- NaBeSb [P63/mmc]: PBEsol mean electronic relative permittivity 10.29, long-wavelength refractive index (mean over directions) 3.207
- Cd4MgS4Se [#160], +1.6% equibiaxial strain in (11-20): PBEsol (remark: doubtful) mean electronic relative permittivity 6.206, long-wavelength refractive index (mean over directions) 2.491
- Rb2Zn2OSeS [Cm]: PBEsol mean electronic relative permittivity 4.653, long-wavelength refractive index (mean over directions) 2.157
- strontium vanadium oxide Sr2V2O7 [#12]: r2SCAN+D3(BJ) mean electronic relative permittivity 3.302, long-wavelength refractive index (mean over directions) 1.817
- magnesium tantalum oxide MgTa2O6 [#44]: r2SCAN+D3(BJ) mean electronic relative permittivity 4.772, long-wavelength refractive index (mean over directions) 2.184; vs measured: MgTa2O6 (P42/mnm): refractive index 2.18 (along c, direct focusing in a polarizing microscope)
- barium copper hafnium sulfide BaCu2HfS4 [#23]: AK13 mean electronic relative permittivity 5.207, long-wavelength refractive index (mean over directions) 2.282
- K3Ag3AsP [R3m]: r2SCAN mean electronic relative permittivity 7.013, long-wavelength refractive index (mean over directions) 2.648
- strontium lanthanum tantalum oxide Sr2LaTaO6 [#12]: PBEsol mean electronic relative permittivity 4.493, long-wavelength refractive index (mean over directions) 2.120
- NaCd2InSe2S2 [#42]: r2SCAN+D4 mean electronic relative permittivity 5.238, long-wavelength refractive index (mean over directions) 2.289
- TlTeO3F [#11]: r2SCAN+D3(BJ) mean electronic relative permittivity 4.000, long-wavelength refractive index (mean over directions) 2.000
- Ba2PtH4 [I4/mmm]: PBEsol (remark: doubtful: two programs disagree under PBEsol) mean electronic relative permittivity 7.372, long-wavelength refractive index (mean over directions) 2.715, birefringence (extraordinary less ordinary index) -0.222
- Zn4AsPN6 [#8]: PBEsol mean electronic relative permittivity 5.881, long-wavelength refractive index (mean over directions) 2.425